First-principles data

| crystal | space group | system | observed | theory | atomic volume [Å^3/atom] |
|---|---|---|---|---|---|
| RbTlPb2Cl6 | R3, No. 146 | - | - | PET-MAD-S 1.6 (machine-learned potential) | 34.3 |
| Pt3Se2S6 | P1, No. 1 | - | - | DFT-r2SCAN | 18.7 |
| LaPdSi | I41md, No. 109 | - | - | WC | 22.0 |
| EuAgSeF | P4/nmm, No. 129 | +1% uniaxial strain along [110] | unstrained EuAgSeF (P4/nmm): volume = 19.89 Å³/atom (293 K, diffraction) | SOGGA | 18.5 |
| Pt5SiP | P4/mmm | - | - | DFT-r2SCAN | 14.9 |
| NaZrS2 | R-3m, No. 166 | - | - | DFT-PBEsol | 19.3 |
| Li2ZrSe3 | C2/m, No. 12 | - | - | DFT-r2SCAN | 20.7 |
| Cd5S3Te2 | I-4m2 | -0.75% uniaxial strain along [001] | - | rev-vdW-DF2 | 29.8 |
| Ga3AlPAs3 | Amm2, No. 38 | -0.75% biaxial strain in the (001) plane | - | GFN1-xTB (tight binding) | 22.8 |
| Ru3Ir | Pmm2, No. 25 | - | - | r2SCAN+rVV10 | 13.5 |
| La2Ru2GeSi | P4mm, No. 99 | at 2 GPa | - | r2SCAN+SOC | 21.3 |
| Zn2CdHgS3Se | Amm2, No. 38 | - | - | DFT-r2SCAN | 23.2 |
| tetragonal perovskite barium metaplumbate | - | - | BaPbO3 (C2/m): volume = 15.47 Å³/atom (diffraction) | DFT-PBEsol | 15.6 |
| Sn4P5N3 | R3, No. 146 | - | - | DFT-PBEsol | 16.8 |
| ScSiTe3 | P-31m, No. 162 | - | - | DFT (LDA) | 28.6 |
| CsNaLiSb | R3m, No. 160 | - | - | OFR2 | 36.8 |